First-principles data

Task: estimate the GGA-PBEsol result for triclinic sodium manganese(III) oxide [P-1] (-3.6% (001) biaxial strain).
Answer: volume per atom 10.2 A^3/atom
In the lab, unstrained NaMnO2 (C2/m) shows a volume of 10.70 Å³/atom (diffraction).

Q: What does PBE+D3(BJ) give for monoclinic aluminium bromide [C2/m]?
A: The volume per atom is 27.1 A^3/atom.
Experimentally, AlBr3 (P21/c) has a volume of 33.86 Å³/atom (diffraction).

Task: estimate the GGA-PBE result for tetragonal Ir2Pd [I4/mmm] (-4.5% [001] uniaxial strain).
Answer: volume per atom 14.6 A^3/atom

Task: estimate the PBEsol+U result for HfTiO4 [P21/c].
Answer: volume per atom 11.4 A^3/atom

Task: estimate the MEAM (force field) result for hexagonal MnCo3 [P63/mmc].
Answer: volume per atom 11.2 A^3/atom

Q: What does GGA-PBE give for tetragonal Ti5C2N3 [I4/mmm] (-3% [001] uniaxial strain)?
A: The volume per atom is 9.6 A^3/atom.

Task: estimate the GGA-PBEsol result for monoclinic ordered Ga0.5Al0.5N [Cm] (+1% [010] uniaxial strain).
Answer: volume per atom 11.0 A^3/atom

Q: What does MACE-MPA-0+D3(BJ) (machine-learned potential) give for monoclinic ordered Mg0.5Cd0.5SnO2 [Pm] (under 12 GPa)?
A: The volume per atom is 14.0 A^3/atom.

Q: What does GFN1-xTB (tight binding) give for rhombohedral ordered AlP0.5As0.5 [R3m] (under 1.5 GPa)?
A: The volume per atom is 21.0 A^3/atom.

Task: estimate the PBE+U result for cubic Fe2RhO4 [Fd-3m].
Answer: volume per atom 11.7 A^3/atom

Q: What does GGA-PBE give for trigonal lanthanum gadolinium oxide [P3m1] (+1% (0001) biaxial strain)?
A: The volume per atom is 15.7 A^3/atom.

Q: What does PET-OMat-S (machine-learned potential) give for hexagonal Fe3Pd [P-6m2]?
A: The volume per atom is 11.6 A^3/atom.
In the lab, Fe3Pd (Pm-3m) shows a volume of 13.91 Å³/atom (diffraction).

Q: What does SevenNet-0 (machine-learned potential) give for trigonal Fe3Co2Pd [P-3m1]?
A: The volume per atom is 12.1 A^3/atom.

Task: estimate the GGA-PBEsol result for 4H-carborundum (under 6 GPa).
Answer: volume per atom 10.1 A^3/atom
Experimentally, SiC (R3m) at ambient pressure has a volume of 10.36 Å³/atom (diffraction).

Task: estimate the GGA-PBE result for orthorhombic RuNbO4 [Cmmm] (+2.4% (001) biaxial strain).
Answer: volume per atom 11.8 A^3/atom

Task: estimate the PBE+D3(BJ) result for rhombohedral ordered Zn0.5Hg0.5Se0.5Te0.5 [R3m].
Answer: volume per atom 29.2 A^3/atom

Task: estimate the GFN1-xTB (tight binding) result for hexagonal dicobalt silicide [P63/mmc].
Answer: volume per atom 10.9 A^3/atom
In experiments on Co2Si (Pnma), the volume is 10.89 Å³/atom (diffraction).

Task: estimate the LDA result for GeSiO4 [C2] (at 3 GPa).
Answer: volume per atom 13.0 A^3/atom

Q: What does PET-MAD-S 1.6 (machine-learned potential) give for orthorhombic ordered Ta0.125Nb0.875N [Fmm2] (-1% [001] uniaxial strain)?
A: The volume per atom is 10.9 A^3/atom.

Task: estimate the r²SCAN result for tetragonal BaSnO2S [P4/mmm] (under 10 GPa).
Answer: volume per atom 16.5 A^3/atom

Q: What does EAM (force field) give for tetragonal CoAl4 [I4/m] (+0.8% [001] uniaxial strain)?
A: The volume per atom is 15.5 A^3/atom.

Q: What does LDA give for CuPt-ordered GaAlAs2 [R3m] (+3% uniaxial strain along [1-100])?
A: The volume per atom is 22.6 A^3/atom.

Q: What does rigid-ion Morse (force field) give for tetragonal Ca2TiSnO6 [P4/mmm]?
A: The volume per atom is 12.2 A^3/atom.

Q: What does GGA-PBE give for tetragonal ordered Cd0.2Hg0.8S [I-4m2]?
A: The volume per atom is 26.8 A^3/atom.

Q: What does LDA give for Hf3ZrS5Se3 [Pm] (+4.5% uniaxial strain along [100])?
A: The volume per atom is 22.0 A^3/atom.

Q: What does rev-vdW-DF2 give for trigonal AsAl3B2N6 [P3m1]?
A: The volume per atom is 9.5 A^3/atom.

Q: What does MACE-MPA-0 (machine-learned potential) give for AlW [Cmm2]?
A: The volume per atom is 15.5 A^3/atom.

Task: estimate the GGA-PBEsol result for trigonal ordered Cd0.5Zn0.5Se [P3m1].
Answer: volume per atom 25.2 A^3/atom

Q: What does GGA-PBE give for orthorhombic ordered Ga0.75Al0.25Sb [Amm2] (-2% [010] uniaxial strain)?
A: The volume per atom is 30.0 A^3/atom.

Q: What does MACE-MPA-0 (machine-learned potential) give for rhombohedral ordered YSc0.5Ga0.5N2 [R3m]?
A: The volume per atom is 12.6 A^3/atom.

Task: estimate the PET-MAD-S 1.6 (machine-learned potential) result for monoclinic ordered Hf0.5Zr0.5Ge2SiO8 [C2/m] (-2.25% (001) biaxial strain).
Answer: volume per atom 9.5 A^3/atom

Task: estimate the PET-MAD-S 1.6 (machine-learned potential) result for NbN [P63mc].
Answer: volume per atom 13.1 A^3/atom
Experiment gives NbN (Fm-3m) a volume of 10.50 Å³/atom (diffraction).